Computed values

Calculations on ordered AlP0.5As0.5 (space group R3m, rhombohedral) with PBE+D3(BJ) yield a directionally averaged hole effective mass (harmonic mean) of 0.290 m₀.
With PBEsol, we obtain for Pb3Sn2S2Se3 (space group R3m, rhombohedral) a bulk elastic modulus of 56 GPa.
With SevenNet-l3i5 (machine-learned potential), we obtain for Sc2InHf2N5 (space group R-3m, rhombohedral) an E_f of -1.50 eV atom⁻¹.
With PBE, we obtain for Mg2HfGeO6 (space group R3) (+1.5% biaxial strain in the (0001) plane) an E_strained − E_unstrained of 5.449 meV per atom and a mean in-plane normal stress in the tension-positive convention of 5.444 GPa.
In the lab, BaF2 (Fm-3m) shows an electronic permittivity of 2.16 and a refractive index of 1.48. Calculations on cubic BaF2 (space group Fm-3m) with r²SCAN yield a frequency of the lowest Γ-point optical mode (negative values denote imaginary frequencies) of 184.6 1/cm, a one-third of the trace of the high-frequency dielectric tensor of 2.270, a static refractive index n(0) averaged over directions of 1.506 and a ne − no of 0.000.
With PBE, we obtain for CoCu (space group C2/m, monoclinic) (+1.6% uniaxial strain along [100]) a largest on-site spin moment of 1.604 μ_B, an E_strained − E_unstrained of 1.498 meV per atom and a uniaxial stress (tension positive) of 2.336 GPa.
Experimentally, Cs2SnBrI5 (alloy, Fm-3m) has an optical gap of 1.38 eV (film, UV-vis-NIR absorption edge). With r²SCAN, we obtain for Cs2SnBrI5 (space group I4mm, tetragonal) (+2.4% biaxial strain in the (001) plane) a computed electronic band gap of 0.50 eV.
With PET-OMat-S (machine-learned potential), we obtain for Sc2InAl3Mg3O12 (space group Cm, monoclinic) a volume per atom of 11.2 A^3/atom.
With PBE, we obtain for a sheet of VTe2 (+2.25% uniaxial strain in its plane, at right angles to a shortest lattice vector, other dimensions held) (remark: doubtful) a density of states within about 0.2 eV of the Fermi energy of 0.667 states/eV per atom and a spin polarization near EF of 32.96 %.
Calculations on In2AlN3 (space group Cmc21, orthorhombic) with GLLB-SC yield a computed electronic band gap of 1.36 eV.
With LAK, we obtain for ordered In0.4Al0.6P0.4As0.6 (space group R3m, rhombohedral) an average electron effective mass of 0.38 m₀.
Calculations on AlB3As4 (space group P-43m, cubic) with PET-OMat-S (machine-learned potential) (remark: without LO-TO splitting) yield an ω_max(Γ) of 622 1/cm.
With PBE, we obtain for Sc3Mn2Sb3 (space group P63/mcm, hexagonal) a volume per atom of 20.7 A^3/atom.
Calculations on ordered Mg0.5Zn0.5O (space group Cm, monoclinic) (Cm order with 54% unlike pairs) with HSE06 (remark: doubtful: it includes the strain energy of another functional's geometry) yield an energy relative to the ordered Pmn21 structure of -0.466 meV per atom.
Calculations on a sheet of W2MoS5Se (-0.5% uniaxial strain along a shortest lattice vector) with PBE (remark: doubtful) yield an IP of 5.78 eV.
Calculations on Cs3PBr6 (space group Fm-3m, cubic) with PBE yield a volume per atom of 43.1 A^3/atom.
Calculations on SnZnS2 (space group P-6m2) (on the lattice of PbZnS2) with HSE06@PBE yield a computed electronic band gap of 1.25 eV.
With revPBE, we obtain for CoMn (space group R-3m, rhombohedral) (+3.6% shear strain between [11-20] and [0001]) a density of states within about 0.2 eV of the Fermi energy of 1.540 states/eV per atom, a mean magnitude of the group velocity on the Fermi surface of 3.002 10⁵ m/s, a spin polarization near EF of 6.15 %, a largest on-site spin moment of 0.627 μ_B, an E_strained − E_unstrained of 6.173 meV per atom and a shear stress σs of 4.599 GPa.
With PBEsol, we obtain for GaAlN2 (space group Pmn21) a first-shell N bond distance (max.) of 1.955 angstrom.
Calculations on TiVCN (space group R3m, rhombohedral) with rev-vdW-DF2 yield an E_f of -1.17 eV atom⁻¹.
With PBEsol, we obtain for Ba3SrSi8 (space group R32) (-1.6% biaxial strain in the (11-20) plane) an E_strained − E_unstrained of 5.265 meV per atom and a mean in-plane normal stress in the tension-positive convention of -2.194 GPa.
Calculations on TaCrAlC (space group P-3m1) (at 15 GPa) with r²SCAN yield a volume per atom of 11.9 A^3/atom.
Calculations on HfMo2N3 (space group P-6m2, hexagonal) with r²SCAN (remark: doubtful: it includes the strain energy of another functional's geometry) yield an energy relative to the ordered P-3m1 structure of 16.08 meV per atom.
With PET-OMat-S (machine-learned potential), we obtain for Y2GeMoS8 (space group I-4m2, tetragonal) an E_f of -1.01 eV atom⁻¹.
Calculations on TiMoN2 (space group P-3m1, trigonal) (+1% biaxial strain in the (0001) plane) with AM05 yield a computed electronic band gap of 0.00 eV.
With PBEsol, we obtain for ordered In0.5Al0.5YN2 (space group P3m1, trigonal) (remark: doubtful) a low-frequency dielectric constant of 13.5.
With WC, we obtain for an isolated sheet of NbSSe (remark: doubtful) an E_vac − EF of 5.85 eV.
With HSE06@PBE, we obtain for ordered Sn0.25Si0.75C (space group P-43m, cubic) (+1.6% uniaxial strain along [111]) a computed minimum direct band gap of 2.472 eV.
Calculations on Ni5Al3 (space group Cmmm, orthorhombic) (-3% biaxial strain in the (001) plane) with PET-OMat-S (machine-learned potential) yield a volume per atom of 11.2 A^3/atom.
With PBEsol, we obtain for IrMn3N (space group Pm-3m, cubic) (remark: doubtful) an E_f of -0.28 eV atom⁻¹.
With PET-MAD-S 1.6 (machine-learned potential), we obtain for GeSi2N4 (space group Pm) (+1.6% uniaxial strain along [100]) a volume per atom of 11.1 A^3/atom.
Calculations on hcp Ag (space group P63/mmc) with revPBE yield a frequency of the lowest Γ-point optical mode (negative values denote imaginary frequencies) of 72.11 1/cm.